At the MACE-MPA-0 (machine-learned potential) level, hexagonal NiInSn$_{2}$ in P-6m2 (remark: without LO-TO splitting) shows a highest-frequency Γ mode without LO–TO splitting of 179 cm^-1.
At the PET-MAD-S 1.6 (machine-learned potential) level, tetragonal YInN$_{2}$ in P4/mmm shows an arithmetic mean of the Voigt and Reuss shear moduli of 107.2 GPa, a Young's modulus (Voigt–Reuss–Hill average) of 263.2 GPa, a C$_{11}$ of 321.5 GPa, a C$_{12}$ of 73.07 GPa, a C$_{13}$ of 91.17 GPa and a C$_{33}$ of 297.9 GPa.
At the PBEsol level, rhombohedral ordered AlP$_{0.5}$As$_{0.5}$ in R3m (-1.2% biaxial strain parallel to (0001)) shows a lowest zone-center optical phonon frequency (negative if imaginary) of 83.83 cm^-1 and an average electronic part of the relative permittivity of 8.864.
At the PBE level, cubic Na3SbSe4 in I-43m shows a cell volume per atom of 26.9 Å³/atom. Experimentally, it has a volume of 26.38 Å³/atom (diffraction).
According to LDA, rhombohedral Mn$_{2}$HfTiO$_{6}$ in R3 (remark: doubtful) has a hole effective mass (harmonic mean over directions) of 3.784 m₀.
At the AM05 level, orthorhombic Au$_{3}$Sb in Pmm2 shows a cell volume per atom of 19.0 Å³/atom.
At the PBE level, a nanosheet of SnGePCl shows a conduction band minimum below the vacuum level of 4.36 eV.
At the PET-OMat-S (machine-learned potential) level, orthorhombic MoFe$_{2}$B$_{4}$ in Immm shows a cell volume per atom of 8.3 Å³/atom. In experiments on it, the volume is 8.47 Å³/atom (diffraction).
According to SevenNet-0 (machine-learned potential), trigonal Cr$_{2}$MnAs$_{3}$ in P-3m1 has an E$_{form}$ of -0.26 eV per atom.
According to PBE, tetragonal Pb$_{2}$SnTiO$_{6}$ in P4/mmm has a hole effective mass (harmonic mean over directions) of 1.533 m₀.
At the PBEsol level, tetragonal Ga$_{3}$PAs$_{2}$ in I-4m2 shows an E$_{form}$ of -0.34 eV per atom.
According to PET-OMAD-S (machine-learned potential), Pt4Ge3Si3 in P-6m2 (+3% uniaxial strain along [11-20]) has a cell volume per atom of 16.8 Å³/atom.
According to PBE, a nanosheet of GeSSe has a VBM depth below vacuum of 5.97 eV.
At the r²SCAN+rVV10 level, RhPtCu6 in P-6m2 (remark: doubtful: it includes the strain energy of another functional's geometry) shows an E$_{form}$ of -0.04 eV per atom.
According to HSE03, 1T-hafnium diselenide in P-3m1 (-4.5% biaxial strain parallel to (0001)) (remark: doubtful: the step to a band edge, which was taken from another method's bands, may not hold here) has a theoretical band gap E$_{g}$ of 0.00 eV. In the lab, unstrained HfSe2 (P-3m1) shows a band gap of 1.1 eV.
According to r2SCAN, hexagonal HfTaNb$_{2}$N$_{4}$ in P-6m2 (ordered, space group P-6m2, 40% unlike pairs) has a cell volume per atom of 10.9 Å³/atom.
At the PET-OMat-S (machine-learned potential) level, cubic Mg$_{2}$SiO$_{4}$ (magnesium orthosilicate) in Fd-3m shows a cell volume per atom of 9.7 Å³/atom. In experiments on it, the volume is 9.36 Å³/atom (diffraction).
According to LDA, tetragonal Na$_{3}$PS$_{4}$ (sodium thiophosphate) in P-42$_{1}$c (at p = 6 GPa) (remark: doubtful) has a lowest zone-center optical phonon frequency (negative if imaginary) of 46.48 cm^-1.
At the PBE level, hexagonal IrCo$_{3}$ in P-6m2 shows a total magnetic moment per atom of 1.33 μ_B/atom.
According to PET-MAD-S 1.6 (machine-learned potential), AuAg9In2 in Cmmm (-1.6% uniaxial strain along [100]) has a cell volume per atom of 18.0 Å³/atom.
According to LDA, tetragonal TaO$_{2}$F (tantalum dioxyfluoride) in P4/mmm (remark: doubtful: it includes the strain energy of another functional's geometry) has an E$_{form}$ of -3.22 eV per atom.
According to PBE+D3(BJ), Hf3ZrSe8 in C2/m (-2.4% biaxial strain in the (100) plane) has an E(ε) − E(0) of 12.65 meV/atom and a half-trace of the in-plane stress tensor (compression negative) of -3.416 GPa.
According to PBE, orthorhombic InNbO$_{4}$ (indium niobate) in Cmmm has a conduction-band effective mass of 0.61 m₀.
At the PET-OMAD-S (machine-learned potential) level, 14H-SiC in P3m1 shows a cell volume per atom of 10.3 Å³/atom. Measurements on SiC (P3m1) find a volume of 10.35 Å³/atom (diffraction).